Calculated properties

Th2Ge (space group I4/mcm) by PBEsol (remark: without LO-TO splitting) -> highest phonon wavenumber at q = 0 (without LO–TO splitting) 173 cm-1
Ti2LaKO6 (space group Amm2) by RPBE -> calculated lowest direct bandgap 2.775 eV
SnCdO3 (space group C2/m), ε_biax = +1% in the (001) plane by LDA -> volume 13.6 Å3/atom
NbTiSn2O6 (space group P4/mmm) by PBE -> crystallographic density D_x 6.101 g/cm³, average nearest-neighbour interatomic distance 2.140 Å, cell parameter a 4.011 Å, unit cell dimension c 8.022 Å, mean distance d_avg of the 6 nearest atoms from the Ti site 1.999 Å
Zr3TiO8 (space group Pmm2) by LDA -> cell parameter a 3.514 Å, b lattice parameter 7.026 Å, unit cell dimension c 5.107 Å, crystallographic density D_x 5.921 g/cm³, average nearest-neighbour interatomic distance 1.999 Å
Al3Ga2ScN6 (space group Cm) by PBEsol -> enthalpy of formation -1.21 eV/atom
AlInAg2Se4 (space group Aem2) by PBE+D3(BJ) (remark: doubtful: it includes the strain energy of another functional's geometry) -> enthalpy of formation -0.42 eV/atom
HfS2, sheet by PBE+D3(BJ) -> calculated VBM–CBM gap 1.21 eV
AlN, isolated sheet by HSE06@PBE -> electron affinity 2.10 eV
LiH2OCl (space group Cmcm), ε_biax = +0.75% in the (100) plane by PET-OMat-S (machine-learned potential) -> volume 11.4 Å3/atom; vs experiment: unstrained LiH2OCl (Cmcm): volume 11.26 Å³/atom (173 K, diffraction)
Sn4SSe3 (space group Pmm2), cell parameters taken from Pb4SSe3 by r2SCAN+rVV10 -> average nearest-neighbour interatomic distance 2.854 Å, mean distance d_avg of the 6 nearest atoms from the Sn site 3.062 Å
Ir3Mn3La2Ge4 (space group P2/m), (001) biaxial strain, ε_∥ = +1.5%, ε_⊥ = 0 by PBEsol -> average nearest-neighbour interatomic distance 2.622 Å, shortest Ge–neighbor distance in the first coordination shell 2.490 Å, longest Ge–neighbour distance in the first coordination sphere 2.550 Å
NiIr (space group Cmmm) by LDA -> electronic density of states near the Fermi level (within about 0.2 eV) 1.810 states/eV per atom, Fermi-surface average of v_F 2.920 10⁵ m/s
Pb2BiNbO6 (space group Pmm2) by PBE (remark: doubtful: it includes the strain energy of another functional's geometry) -> enthalpy of formation -1.59 eV/atom
Al2InSc4N7 (space group R3m), uniaxial strain ∥ [1-100]: +1.5% by PET-OMat-S (machine-learned potential) -> energy relative to the unstrained structure 2.298 meV per atom, uniaxial stress (tension positive) 4.384 GPa
orthorhombic CuSrO2 by PBEsol -> electronic density of states near the Fermi level (within about 0.2 eV) 0.177 states/eV per atom
TaSi3C4 (space group P3m1), uniaxial strain ∥ [11-20]: -1.5% by PBE -> volume 11.3 Å3/atom
VCuPCl (space group Fmm2) by MACE-MPA-0 (machine-learned potential) (remark: not the ground state; doubtful: it includes the strain energy of another functional's geometry) -> enthalpy of formation -0.25 eV/atom
CdPbSe2 (space group R-3m) by PBE -> bulk modulus K 53 GPa
Sn2Pb3S2Se3 (space group R3m) by PBEsol -> wavenumber of the lowest-lying optical phonon at the Brillouin zone centre (negative if imaginary) 26.41 cm-1
W2MoVS8 (space group Pmm2), -3% biaxial strain in the (010) plane by GFN1-xTB (tight binding) -> electronic density of states near the Fermi level (within about 0.4 eV) 0.341 states/eV per atom, energy relative to the unstrained structure 17.62 meV per atom, avg. in-plane stress (+ = tension) -6.117 GPa
wurtzite CdSe (space group P63mc), -1.6% biaxial strain in the (11-20) plane by PBEsol -> cell parameter a 4.277 Å, unit cell dimension c 6.918 Å, crystallographic density D_x 5.701 g/cm³, average nearest-neighbour interatomic distance 2.621 Å, shortest Cd–neighbor distance in the first coordination shell 2.621 Å, longest Cd–neighbour distance in the first coordination sphere 2.630 Å; vs experiment: unstrained CdSe (hexagonal, P63mc): density 5.672 g/cm³ (single crystal); unstrained CdSe (wurtzite, P63mc): a = 4.298, c = 7.002 Å (298 K, X-ray diffraction)
Sn6CuPd5 (space group P-3m1) by MS2 -> electronic density of states near the Fermi level (within about 0.4 eV) 0.392 states/eV per atom
AlMn2B2 MAB phase, uniaxial strain ∥ [100]: +1.2% by PBE -> electronic density of states near the Fermi level (within about 0.2 eV) 0.513 states/eV per atom, spin polarization P close to the Fermi level 28.82 %, maximum local spin moment 0.403 μ_B, energy relative to the unstrained structure 1.380 meV per atom, uniaxial stress (tension positive) 4.258 GPa; vs experiment: unstrained AlMn2B2 (Cmmm): ordered moment 0.71 μB (for Mn, 1.6 K, neutron powder diffraction)
HgCdSTe (space group P3m1), ε_biax = -0.5% in the (0001) plane by Stillinger-Weber (force field) -> volume 28.9 Å3/atom
Al3InP4 (space group P-43m) by B3LYP -> calculated VBM–CBM gap 3.15 eV
Mo2SSe3 (space group P-3m1), (0001) biaxial strain, ε_∥ = +1.5%, ε_⊥ = 0 by r2SCAN+rVV10 -> calculated lowest direct bandgap 1.331 eV
AlInPSb (space group Pmm2), (001) biaxial strain, ε_∥ = +2%, ε_⊥ = 0 by PET-OMat-S (machine-learned potential) -> wavenumber of the lowest-lying optical phonon at the Brillouin zone centre (negative if imaginary) 68.98 cm-1
CuSe (space group F-43m) by PBEsol -> electronic density of states near the Fermi level (within about 0.2 eV) 0.778 states/eV per atom, Fermi-surface average of v_F 5.462 10⁵ m/s, modulus of rigidity (Hill average) 9.62 GPa, Hill-averaged Young's modulus 27.75 GPa, elastic stiffness c11 86.76 GPa, elastic stiffness c12 77.56 GPa
TiZrPb2O6 (space group I4/m), ε_biax = +1.2% in the (001) plane by PBEsol -> energy relative to the unstrained structure 3.194 meV per atom, avg. in-plane stress (+ = tension) 3.335 GPa
In2GeSiO7 (space group Cm), (010) biaxial strain, ε_∥ = +2%, ε_⊥ = 0 by HSE06@PBE -> calculated VBM–CBM gap 3.93 eV
NbLuC2 (space group R-3m) by PBEsol (remark: doubtful) -> unit cell dimension c 16.27 Å